DFT results

PW91 gives IrO4W (Cmmm, No. 65) (-1.6% [010] uniaxial strain) a density of states within about 0.2 eV of the Fermi level of 0.303 states/eV per atom, an energy relative to the unstrained cell of 3.618 meV/atom and a uniaxial stress, positive in tension of -6.224 GPa. LDA gives AlCMo2 MAX phase (P63/mmc, No. 194) a density of states within about 0.2 eV of the Fermi level of 0.510 states/eV per atom. PBE predicts that Mn2NiO3 (P-3m1) (-2.4% uniaxial strain along [0001]) has a density of states within about 0.2 eV of the Fermi level of 1.027 states/eV per atom, a spin polarisation near the Fermi level of -29.66 % and a largest spin moment on one atom of 4.014 μB. PBE gives Ta2V3CN4 (P3m1) a density of states within about 0.2 eV of the Fermi level of 0.376 states/eV per atom. PBEsol predicts that As2Mn2Sr (P-3m1, No. 164) (-1% biaxial strain parallel to (0001)) (remark: not the ground state) has a density of states within about 0.2 eV of the Fermi level of 0.753 states/eV per atom, a spin polarisation near the Fermi level of -0.08 %, a largest spin moment on one atom of 2.272 μB, an energy relative to the unstrained cell of 1.191 meV/atom and a mean in-plane stress, positive in tension of -1.087 GPa. Experiment gives unstrained As2Mn2Sr (trigonal CaAl2Si2-type, P-3m1) an ordered moment of 3.6 μB (for Mn, neutron diffraction). WC gives rock-salt ZrN (Fm-3m) (+1.2% biaxial strain in the (001) plane) a density of states within about 0.2 eV of the Fermi level of 0.343 states/eV per atom and a mean Fermi velocity of 9.872 10⁵ m/s. WC predicts that alpha-elemental tin (Fd-3m, No. 227) has a density of states within about 0.2 eV of the Fermi level of 0.068 states/eV per atom, a shear modulus (Hill average) of 21.83 GPa, a Young's modulus (Hill average) of 55.95 GPa, an elastic constant C11 of 63.10 GPa, an elastic constant C12 of 32.47 GPa and an elastic constant C44 of 27.68 GPa. Experimentally, it has a C11 of 69 GPa (inelastic neutron scattering), a C12 of 29.3 GPa (inelastic neutron scattering) and a C44 of 36 GPa (gray tin (α), single crystal). Experimentally, Sn (I41/amd) has a shear modulus of 18.4 GPa (cast) and a Young's modulus of 50 GPa. r2SCAN gives gallium monophosphide (GaP) (P-6m2, No. 187) a density of states within about 0.2 eV of the Fermi level of 0.379 states/eV per atom, a mean Fermi velocity of 10.97 10⁵ m/s and an energy relative to the zinc blende structure of 671.1 meV/atom. PBE gives HfN2W (P-3m1, No. 164) a density of states within about 0.2 eV of the Fermi level of 0.219 states/eV per atom and a mean Fermi velocity of 4.075 10⁵ m/s. r²SCAN+rVV10 predicts that SnS (P63mc) (remark: doubtful: it relaxed to a cell whose proportions differ from the given one's by over 8%) has a density of states within about 0.2 eV of the Fermi level of 0.040 states/eV per atom. r²SCAN+SOC gives Ta3Mo2C5 (Immm) a density of states within about 0.2 eV of the Fermi level of 0.439 states/eV per atom. optB88-vdW gives IrOsSe4 (P2/m, No. 10) a density of states within about 0.2 eV of the Fermi level of 1.004 states/eV per atom.